## Mo3ReS8 in Pmm2, -4.5% biaxial strain in the (010) plane, other dimensions held
optB86b-vdW results
remark: doubtful: the average over energy may be far from the value at the Fermi level itself, and can even change the other way
density of states within about 0.4 eV of the Fermi energy: 0.216 states/eV per atom

## Na5AgF6 in P2/m, +2.4% uniaxial strain parallel to [100]
PET-MAD-S 1.6 (machine-learned potential) results
mean atomic volume: 12.8 Å³/atom

## HfGeO4 in R-3m
DFT-PBEsol results
mean atomic volume: 25.1 Å³/atom
experiment: HfGeO4 (I41/a): volume = 10.34 Å³/atom (diffraction)

## LiZn3SbO6 in R-3c
MACE-MPA-0 (machine-learned potential) results
mean atomic volume: 12.1 Å³/atom